| Crystal | Symmetry | System | Method | Remark | Result | expt. |
|---|---|---|---|---|---|---|
| TaCl4 | C2/m | - | r²SCAN | - | lattice constant a 12.232 Å; lattice parameter b 6.786 Å; lattice parameter c 8.412 Å; interaxial angle β 131.38 degrees | a = 11.898, b = 6.775, c = 8.145 Å (diffraction cell quoted from ICSD 402406, on the paper's own axes) |
| YCo3B2 | P6/mmm, No. 191 | - | GGA-PBEsol | - | lattice constant a 4.949 Å; lattice parameter c 2.978 Å | a = 5.042 Å (298 K) |
| LaB4 | P4/mbm, No. 127 | - | rVV10 | - | cell volume per atom 11.3 Å³/atom | volume 11.21 Å³/atom (diffraction) |
| Ti3O5(OH)2 | C2/m, No. 12 | - | HSE06+D3 | - | calculated smallest direct gap 4.96 eV | Ti3O5(OH)2 (layered trititanate, C2/m): band gap 3.65 eV (nanostructure, UV-vis diffuse reflectance) |
| spinel FeV2O4 | - | - | r²SCAN+D4 | - | Fe spin magnetic moment m_s 3.50 μ_B; V spin magnetic moment m_s 1.62 μ_B | ordered moment 0.85 μB (spinel, for V) |
| BaSnS2 | P2_1/c, No. 14 | structure relaxed with r2SCAN+rVV10 | G0W0@r²SCAN | - | calculated E_gap 2.83 eV | band gap 2.4 eV (monoclinic) |
| CaMn2O4 marokite | - | - | HSE | in its own antiferromagnetic order | magnetic moment per atom 0.00 μB/atom | - |
| Sc2Co | I4/mcm, No. 140 | - | revPBE | - | cell volume per atom 19.1 Å³/atom | volume 19.04 Å³/atom (diffraction) |
| ThOTe | P4/nmm | - | optB88-vdW | - | lattice constant a 4.148 Å; lattice parameter c 7.665 Å | a = 4.128, c = 7.558 Å (diffraction) |
| pyrite-type MnTe2 | - | - | r²SCAN0 | - | calculated smallest direct gap 1.94 eV | - |
| alpha-P4S3 | - | - | OFR2 | - | ΔE_f -0.14 eV atom⁻¹ | formation enthalpy -37 kcal/mol (298 K) |
| scheelite-type BaWO4 | - | r2SCAN-optimized structure | CAM-B3LYP | - | calculated smallest direct gap 9.60 eV | - |
| Mn3Ta2O8 | I4_1/a, No. 88 | - | GGA-PBE | - | ΔE_f -2.15 eV atom⁻¹ | - |
| CsCl-type CsI | Pm-3m, No. 221 | - | rev-vdW-DF2 | - | longitudinal sound speed 2.32 km s⁻¹; transverse sound velocity 1.36 km s⁻¹; Debye temperature 125 K | longitudinal speed of sound 2.225 km/s (CsCl type, 286 K, Hill average of single-crystal elastic constants, ultrasonic pulse), transverse speed of sound 1.276 km/s (CsCl type, 286 K, Hill average of single-crystal elastic constants, ultrasonic pulse), Debye temperature 128 K (CsCl structure, calorimetric, near 0 K, low-temperature specific heat) |
| L12-ordered Mn3Ir | - | - | OFR2 | - | lattice constant a 3.660 Å | a = 3.778 Å (L12 ordered cubic) |
| BaMnF4 | Cmc2_1, No. 36 | - | vdW-DF2 | - | lattice constant a 4.331 Å; lattice parameter b 15.387 Å; lattice parameter c 6.109 Å | a = 4.219, b = 15.098, c = 6.001 Å (245 K, diffraction, on the paper's own axes) |